First-principles data

orthorhombic HfCoNiSi2 (space group No. 22), ordered variant in I-4m2
functional: DFT-PBEsol
length of lattice vector a: 5.204 Å
b-axis lattice constant: 5.206 Å
c-axis lattice parameter: 9.652 Å
theoretical density: 8.948 g cm⁻³
average nearest-neighbour interatomic distance: 2.356 Å

hexagonal SiO2 (space group No. 181)
functional: BKS (force field)
cell volume per atom: 14 Å³/atom
observed: volume 13.23 Å³/atom (diffraction)